Calculated properties

DFT-r2SCAN predicts that Zn11In [I41/amd] has an average volume per atom of 15.8 Å^3/atom.
DFT-r2SCAN predicts that hexagonal Sc6NiBi2 [P-62m] has an average volume per atom of 22.9 Å^3/atom.
DFT-r2SCAN gives tetragonal La2Ir3CuAl4 [P-4m2] an average volume per atom of 18.9 Å^3/atom.
DFT-r2SCAN gives tetragonal Sc3CoNi2 [P4/mmm] an average volume per atom of 15.6 Å^3/atom.
r2SCAN+rVV10 gives SrAu2(NH3)2 [C2/m] an average volume per atom of 13.1 Å^3/atom.
r2SCAN+rVV10 gives monoclinic CsRb2PaCl8 [P2/m] an average volume per atom of 35.0 Å^3/atom.
DFT-r2SCAN gives orthorhombic SrGaO(BO3) [Pccn] an average volume per atom of 14.2 Å^3/atom. Measurements on SrGaO(BO3) (Pccn) find a volume of 14.18 Å³/atom (diffraction).
r2SCAN+rVV10 predicts that monoclinic Cs2KUTe4 [P2/m] has an average volume per atom of 43.0 Å^3/atom.
DFT-r2SCAN predicts that NaLiFe2P2 [P4mm] has an average volume per atom of 15.9 Å^3/atom.
DFT-r2SCAN gives monoclinic Ag2Zn3Al [C2/c] an average volume per atom of 15.4 Å^3/atom.
DFT-r2SCAN gives monoclinic Sr2AgAu6Zn [C2/m] an average volume per atom of 23.6 Å^3/atom.
DFT-r2SCAN predicts that monoclinic Li2PbRuF8 [C2/m] has an average volume per atom of 13.4 Å^3/atom.
r2SCAN+rVV10 gives orthorhombic TlEuPS4 [Pnma] an average volume per atom of 24.5 Å^3/atom.
r2SCAN+rVV10 gives monoclinic Ru2I3Cl3 [Pm] an average volume per atom of 28.1 Å^3/atom.
DFT-r2SCAN gives rhombohedral LaCuAl4Ge2 [R-3m] an average volume per atom of 19.8 Å^3/atom.
DFT-r2SCAN gives orthorhombic Sr2Pd2Sn [Fdd2] an average volume per atom of 25.9 Å^3/atom.